{"compound": "GaZr4Si", "space_group": "I422, tetragonal", "system": "lithium at the gallium position, substitution level 1/4", "method": "r²SCAN", "unit cell dimension a [Å]": 6.647, "c-axis lattice parameter [Å]": 5.405, "average bond length at the dopant site (10 nearest neighbors) [Å]": 2.843, "lattice volume change on a per-atom basis [%]": 0.144}
{"compound": "NiBa3N2O", "space_group": "P4/mmm, tetragonal", "system": "chlorine at the oxygen position, substitution level 1/4", "method": "GGA-PBEsol", "mean density of states in a window of roughly ±0.4 eV centred on E_F [states/eV per atom]": 0.382, "spin polarization near the Fermi level [%]": -31.39, "net spin magnetic moment per cell [μB]": 6.968, "maximum spin magnetic moment on a single atom [μB]": 0.832}
{"compound": "RhNb8", "space_group": "I4/mmm, tetragonal", "method": "PET-MAD-S 1.6 (machine-learned potential)", "ΔH_f [eV/atom]": -0.14}
{"compound": "CoNb", "space_group": "P2/m, monoclinic", "method": "GGA-PBEsol", "mean density of states in a window of roughly ±0.4 eV centred on E_F [states/eV per atom]": 1.141}
{"compound": "CaLaYAg", "space_group": "P4mm", "method": "GGA-PBEsol", "lowest zone-center optical phonon frequency (negative if imaginary) [cm⁻¹]": 68.09}
{"compound": "LuSeO3F", "space_group": "P2_1/m, monoclinic", "system": "(010) slab, 10.3 Å thick", "method": "HISS", "calculated band gap E_g [eV]": 6.01}
{"compound": "BeLiN", "space_group": "P2_1/c, monoclinic", "system": "(001) slab, 9.4 Å thick", "method": "N12", "electron affinity (EA) [eV]": 3.17}
{"compound": "Sr3SSe2", "space_group": "P-3m1, trigonal", "system": "(11-20) slab, 10.8 Å thick", "method": "HSE", "VBM depth below vacuum [eV]": 4.56}
{"compound": "Ga2In5PSb6", "space_group": "R3m, rhombohedral", "method": "HSE", "ΔH_f [eV/atom]": -0.22}
{"compound": "ZnAu2Y3", "space_group": "P4/mmm, tetragonal", "method": "r²SCAN", "ΔH_f [eV/atom]": -0.76}
{"compound": "In3Hf5", "space_group": "P4/mmm, tetragonal", "system": "(110) slab, 8.7 Å thick", "method": "MACE-MPA-0 (machine-learned potential)", "surface energy [J/m²]": 1.43}
{"compound": "RhIrSrO6", "space_group": "P312, trigonal", "system": "neutral interstitial strontium, 27-atom cell, chemical potentials of the pure elements", "method": "r²SCAN", "defect formation enthalpy ΔH_f [eV]": -3.20}
{"compound": "SnPb6Se2Te5", "space_group": "I4mm, tetragonal", "system": "arsenic at the tellurium position (site 1 of 5), 4% As-doped", "method": "HSE", "remark": "doubtful: the cells may differ in a second way, such as a distortion that only some of them made, so their differences needn't come from the stated change", "calculated widest band gap in the vicinity of the Fermi level [eV]": 0.822}
{"compound": "MgSc3Ru2", "space_group": "P4/mmm", "system": "(110) surface, 6.8 Å film", "method": "vdW-DF2", "vacuum work function [eV]": 3.41}
{"compound": "CoRuCaSi2", "space_group": "I-4m2, tetragonal", "system": "(100) slab, 12.0 Å thick", "method": "HSEsol", "mean density of states in a window of roughly ±0.2 eV centred on E_F [states/eV per atom]": 0.379}
{"compound": "InAg2Au6", "space_group": "C2/m, monoclinic", "system": "(001) slab, 8.2 Å thick", "method": "HSE", "remark": "doubtful", "vacuum work function [eV]": 4.91}
{"compound": "rutile GeO2", "space_group": "P4_2/mnm, tetragonal", "method": "HLE17", "calculated widest band gap in the vicinity of the Fermi level [eV]": 2.073, "calculated energy of the lowest unoccupied state relative to the highest occupied state [eV]": 2.073, "lab value": "band gap 4.68 eV (rutile)"}
{"compound": "PtSSe", "space_group": "P-3m1, trigonal", "system": "two-dimensional (2D) nanosheet, 2-layer", "method": "rev-vdW-DF2", "electron affinity (EA) [eV]": 5.30}
{"compound": "SnPd4Y2", "space_group": "R-3m, rhombohedral", "method": "PET-OMat-S (machine-learned potential)", "VRH shear modulus G [GPa]": 25.07, "Hill Young's modulus E_H [GPa]": 68.91, "C11 [GPa]": 154.7, "C12 [GPa]": 107.4, "C13 [GPa]": 69.51, "C33 [GPa]": 88.53}
{"compound": "orthorhombic IrSi", "system": "(010) slab, 9.7 Å thick", "method": "GGA-PBEsol", "mean density of states in a window of roughly ±0.2 eV centred on E_F [states/eV per atom]": 0.511}
{"compound": "HgNaSe", "space_group": "C2/m, monoclinic", "system": "(010) slab, 5.4 Å thick", "method": "HSE", "calculated band gap E_g [eV]": 2.82}
{"compound": "GaZn2Y3", "space_group": "P4/mmm, tetragonal", "method": "GGA-PBEsol", "B_0 [GPa]": 69}
{"compound": "tetragonal TiSrO3", "method": "HSEsol", "calculated widest band gap in the vicinity of the Fermi level [eV]": 3.286, "calculated energy of the lowest unoccupied state relative to the highest occupied state [eV]": 3.286, "lab value": "band gap 3.2 eV (single crystal, 4.2 K, spectroscopic ellipsometry)"}
{"compound": "AuZr3C", "space_group": "Cmcm, orthorhombic", "system": "neutral hydrogen interstitial, supercell size: 30 atoms", "method": "GGA-PBEsol", "mean density of states in a window of roughly ±0.4 eV centred on E_F [states/eV per atom]": 0.635}
{"compound": "Pb2STe", "space_group": "R3m, rhombohedral", "system": "(11-20) slab, 8.5 Å thick", "method": "HSE", "calculated band gap E_g [eV]": 1.87}
{"compound": "IrRh4", "space_group": "I4/m", "method": "GGA-PBEsol", "average volume per atom [A^3/atom]": 13.6}
{"compound": "CsRbTe", "space_group": "P4/nmm", "system": "neutral Te vacancy, 24-atom cell", "method": "r²SCAN", "average displacement of first-nearest-neighbor atoms away from the defect site [Å]": 0.081, "largest displacement of a host atom [Å]": 0.086}
{"compound": "PtCo2Si2", "space_group": "P4/mbm, tetragonal", "method": "r2SCAN-L", "remark": "doubtful: it includes the strain energy of another functional's geometry", "ΔH_f [eV/atom]": -0.37}
{"compound": "SnInI3", "space_group": "R-3, rhombohedral", "system": "neutral indium vacancy, supercell size: 30 atoms", "method": "HSE", "calculated widest band gap in the vicinity of the Fermi level [eV]": 1.971, "calculated energy of the lowest unoccupied state relative to the highest occupied state [eV]": 0.000}
{"compound": "NiNb4As", "space_group": "P4/mcc, tetragonal", "method": "r²SCAN", "unit cell dimension a [Å]": 6.228, "c-axis lattice parameter [Å]": 5.046}
{"compound": "Tl2GeF6", "space_group": "P-3m1", "system": "(11-20) surface, 11.6 Å film", "method": "HSE12", "calculated minimum direct band gap [eV]": 6.301}
{"compound": "GaAl4N2As3", "space_group": "R3m", "system": "(11-20) surface, 7.3 Å film", "method": "HISS", "remark": "doubtful: the cells may differ in a second way, such as a distortion that only some of them made, so their differences needn't come from the stated change", "electron affinity (EA) [eV]": 3.35}